## LiFeF$_6$ in R-3, cell parameters taken from LiOsF$_6$
LDA results
remark: doubtful: it relaxed to a cell whose proportions differ from the given one's by over 8%
net magnetization: 0.38 μB/atom

## RhCo$_4$ in I4/m
LDA results
net magnetization: 1.40 μB/atom

## Y$_3$Co$_2$Ga in P4/mmm, under biaxial strain of -0.75% in the (001) plane
r²SCAN+rVV10 results
remark: doubtful
net magnetization: 0.24 μB/atom

## MnIr$_8$ in I4/mmm
HSE06 results
net magnetization: 0.08 μB/atom

## Cu$_2$MnGeS$_2$Te$_2$ in Fmm2
HISS results
net magnetization: 0.62 μB/atom

## FePt in P4/mmm, on the lattice of TaPt
LDA results
net magnetization: 1.67 μB/atom
measured: unstrained FePt (P4/mmm): net moment = 1.7 μB/atom

## Co4PtNi in P6/mmm, at 9 GPa
HSE06 results
net magnetization: 1.53 μB/atom

## TiAlCo2 in P4/mmm
AM05 results
net magnetization: 0.16 μB/atom
measured: TiAlCo2 (L2_1, Fm-3m): saturation moment per atom = 0.175 μB

## TiAu$_2$ in I4/mmm, under biaxial strain of +2.4% in the (100) plane, other dimensions fixed
LDA results
net magnetization: 0.11 μB/atom

## Mn3Si in Pm-3n
HISS results
net magnetization: 3.12 μB/atom

## Mo3Co in Pm-3n
HSE06 results
net magnetization: 0.71 μB/atom

## ZrTi$_2$CuCd$_2$ in I4/mmm
HISS results
remark: doubtful: it relaxed to a cell whose proportions differ from the given one's by over 8%
net magnetization: 0.54 μB/atom

## MgMoCl6 in R-3
LDA results
net magnetization: 0.25 μB/atom

## L10 MnPd in P4/mmm, +1% biaxial strain in the (001) plane, other dimensions held
LAK results
net magnetization: 0.00 μB/atom

## VNiIrPt in Pmmm
PBEsol+SOC results
net magnetization: 0.07 μB/atom

## Fe$_2$Pt$_3$Ni in C2/m
HSE06 results
net magnetization: 1.55 μB/atom

## FeRhCoSi in F-43m
r²SCAN+SOC results
net magnetization: 1.39 μB/atom

## pyrochlore Lu2V2O7 in Fd-3m
r²SCAN+SOC results
net magnetization: 0.18 μB/atom
measured: saturation moment per atom = 0.169 μB (pyrochlore, 4.2 K)

## Cu$_3$Mn in R-3m
vdW-DF-C09 results
remark: not the ground state
net magnetization: 0.93 μB/atom

## TiAgSn in F-43m
r2SCAN results
remark: not the ground state
net magnetization: 0.30 μB/atom

## CrAu3 in Pm-3m
HSE06 results
net magnetization: 1.19 μB/atom

## DyTi$_2$Co$_2$ in I4/mmm, +1.5% strain along the [100] axis, no transverse cell relaxation
PBEsol results
net magnetization: 0.97 μB/atom

## DyZr$_2$N$_3$ in P-3m1
r2SCAN results
net magnetization: 0.78 μB/atom

## antiperovskite Er$_3$InC in Pm-3m
PBEsol results
remark: not the ground state
net magnetization: 1.72 μB/atom

## molybdenum trichloride in R-3c
PBEsol+SOC results
remark: not the ground state
net magnetization: 0.75 μB/atom

## Mn4Pt3Ni in P4/mmm, on the lattice of Mn4Co3Ni
HSE06 results
net magnetization: 2.41 μB/atom

## CuCoZnGa in F-43m
HSE03 results
net magnetization: 0.42 μB/atom

## MnCu$_2$SnTe$_3$Se in Cm, cell parameters taken from MgCu$_2$SnTe$_3$Se
r2SCAN results
net magnetization: 0.62 μB/atom

## Sc4ZrTi3In4 in C2/m
r2SCAN results
net magnetization: 0.66 μB/atom

## BaCo$_2$F$_6$ in P-31m, +2.4% strain along the [11-20] axis, no transverse cell relaxation
PBEsol+U results
net magnetization: 0.67 μB/atom

## MnFeAl$_3$ in Cmcm
AM05 results
net magnetization: 0.33 μB/atom

## Mn2RhB2 in Cmmm, +1.5% shear strain between [010] and [001]
r2SCAN results
net magnetization: 1.33 μB/atom